compound, theory, volume [Å³/atom], experiment
bcc Ba, DFT (LDA), 53.8, "volume = 63.44 Å³/atom (300 K, diffraction)"